* ThRh2 in P63/mmc, (11-20) surface: r2SCAN workfunction 3.50 eV
* orthorhombic NiPtSi in Pnma: r2SCAN calculated density 12.39 g/cm^3, cohesive energy Ec 5.63 eV atom⁻¹, electronic DOS g(EF) 0.156 per eV per atom
* cubic trithorium tetraphosphide (Th3P4) in I-43d: r2SCAN enthalpy of formation -1.63 eV atom⁻¹; vs experiment: formation enthalpy = -1140.2 kJ/mol (298 K)
* cubic BaPaIr2 in Fm-3m: r2SCAN total magnetic moment per atom 0.00 μB/atom
* rhombohedral CuNiO3 in R-3: r2SCAN calculated density 6.19 g/cm^3, E_hull (compound itself excluded from the hull) 23 meV/atom, cohesive energy Ec 4.25 eV atom⁻¹, electronic DOS g(EF) 0.35 per eV per atom
* orthorhombic KVO3·H2O in Pna21: r2SCAN energy gain on self-trapping of an excess electron 0.63 eV, separation between the self-trapped electron level and the bottom of the conduction band 1.46 eV, V-site electron polaron level below the conduction band edge 1.46 eV
* Rb2Pt3Tl4Pb in P6/mmm: r2SCAN total magnetic moment per atom 0.00 μB/atom
* monoclinic ZnTiV2O8 in C2/m: r2SCAN total magnetic moment per atom 0.00 μB/atom
* orthorhombic InGaS3 in Cmc21: HSE06 total magnetic moment per atom 0.00 μB/atom
* GeMe3(NMe2), 120 °C: PBE-D3 transition state energy ETS on the oxide surface 0.00 eV, reaction energy on the oxide surface -0.55 eV, log10 selectivity towards oxide 9.60
* tetragonal K2CdO2 in I4/mmm, neutral Cd vacancy (V_Cd): r2SCAN net moment change per monovacancy (ΔM_vac) 0.00 μB
* CrOF in Pmmn: r2SCAN+U+rVV10 atomic volume 10.7 Å3/atom
* hexagonal scandium orthoaluminate (ScAlO3) in P63/mmc: evGW0 computed bandgap 7.47 eV
* trigonal LiZnAlF6 in P312: r2SCAN calculated density 3.70 g/cm^3, E_hull (compound itself excluded from the hull) 39 meV/atom, cohesive energy Ec 4.57 eV atom⁻¹
* tetragonal ScRu4B4 in I41/acd: r2SCAN computed bandgap 0.00 eV; vs experiment: band gap = 0 eV (a metal, no gap)
* monoclinic TlPb2Br4Cl3 in C2/m: r2SCAN+rVV10 calculated density 5.98 g/cm^3, E_hull (compound itself excluded from the hull) 22 meV/atom, cohesive energy Ec 2.87 eV atom⁻¹